DFT results

Within r2SCAN+U, Rb3U4O12 [P4mm] is found to have a volumetric mass density of 7.32 g/cc and an energy above the lowest-energy combination of other phases of 28 meV/atom. tetragonal spinel Cu2GeO4 was studied in r2SCAN, where its volumetric mass density equals 5.79 g/cc, its energy above the lowest-energy combination of other phases equals 36 meV/atom and its cohesive energy equals 4.47 eV atom⁻¹. Within r2SCAN+D4, BiYLi2I6 [P2_1/m, No. 11] is found to have a formation energy per atom of -1.23 eV atom⁻¹. CuZnGa4S8 [P1] was studied in PBEsol, where its volumetric mass density equals 3.93 g/cc and its electronic DOS g(E_F) equals 0.54 per eV per atom. Within r2SCAN, Rh2CdSe4 [Fd-3m, No. 227] is found to have a clamped-ion permittivity ε_∞ computed with the r2SCAN functional of 14.07. Within PBEsol+DMFT at 600 K, paramagnetic, RuMnBr5 [C2/m, No. 12] (double counting: following, kelvin: 600) is found to have a theoretical energy gap of the paramagnetic state from dynamical mean-field theory of 0.2 eV, a largest screened local moment along one axis from paramagnetic DMFT of 4.8 Bohr magnetons and a maximum instantaneous local moment along a single axis (DMFT) of 4.85 Bohr magnetons. MnRa3S5 [P6_3/m, No. 176] was studied in r2SCAN+rVV10, where its theoretical bandgap equals 1.17 eV. Within r2SCAN, cesium zinc borate fluoride [R32, No. 155] is found to have a formation energy per atom of -2.38 eV atom⁻¹. alpha-eucryptite (AlLiSiO4) [R3, No. 146] (start: r²SCAN) was studied in G₀W₀@r2SCAN, where its lowest direct QP gap from one-shot GW starting from r2SCAN equals 8.90 eV and its energy of the minimum direct gap above E_g in r²SCAN-based G₀W₀ equals 0.11 eV. BeAuLu [P6_3/mmc, No. 194] was studied in r2SCAN, where its K_0 equals 101 GPa. Within r2SCAN, PaGe3 [Pm-3m, No. 221] is found to have a volumetric mass density of 9.68 g/cc, an energy above the lowest-energy combination of other phases of -44 meV/atom, a cohesive energy of 4.91 eV atom⁻¹ and an electronic DOS g(E_F) of 0.64 per eV per atom. Experimentally, MnCaGe (P4/nmm) has a volume of 21.68 Å³/atom (diffraction). MnCaGe [P4/nmm, No. 129] was studied in PBE, where its atomic volume equals 21.0 Å3/atom. Within r2SCAN, BeNi4Si [P4/mmm, No. 123] is found to have a rigidity modulus of 117 GPa and a modulus of elasticity in tension of 299 GPa. Within r2SCAN, BiPbTlF6 [P3, No. 143] is found to have a formation energy per atom of -2.44 eV atom⁻¹. potassium tetrafluoroargentate(III) [I4/mcm, No. 140] was studied in r2SCAN+rVV10, where its formation energy per atom equals -1.95 eV atom⁻¹. cesium lead iodide [Cmcm, No. 63] was studied in r2SCAN+rVV10, where its volumetric mass density equals 5.33 g/cc, its energy above the lowest-energy combination of other phases equals 14 meV/atom and its cohesive energy equals 2.83 eV atom⁻¹. Within r2SCAN, CoBC4N4 [P4_2/mmc, No. 131] is found to have an atomic volume of 26.8 Å3/atom. Within r2SCAN+U, Pt2CrO6 [C2/m] is found to have a theoretical bandgap of 0.00 eV. Ni6NbSb [Pmm2, No. 25] was studied in r2SCAN, where its rigidity modulus equals 65 GPa and its modulus of elasticity in tension equals 177 GPa. Within r2SCAN, SmCuO3 [Pnma] is found to have a volumetric mass density of 7.83 g/cc and an energy above the lowest-energy combination of other phases of 5 meV/atom. Within r2SCAN, Cs2NiPO5H [P2_1, No. 4] (remark: the magnetic order is undecided) is found to have a net spin moment of 0.20 μB per atom. Within r2SCAN+U, VRb2F6 [I4/mmm, No. 139] is found to have an atomic volume of 17.2 Å3/atom. When FeO(OH) (α (goethite), Pnma) is measured, the ordered moment is 4 μB (for Fe). When FeO(OH) (α, goethite, Pnma) is measured, the saturation magnetisation is 0.0025 T (298 K, approximate, weak ferromagnetism of antiferromagnet). Within r2SCAN+rVV10, ε-iron oxyhydroxide is found to have a highest magnetic moment on any atom of 3.74 Bohr magnetons, a magnetization of 0.00 T and an E(lowest non-FM order) − E(FM) of -304 meV per magnetic atom. ScHF4 [R3, No. 146] was studied in r2SCAN, where its K_0 equals 18 GPa.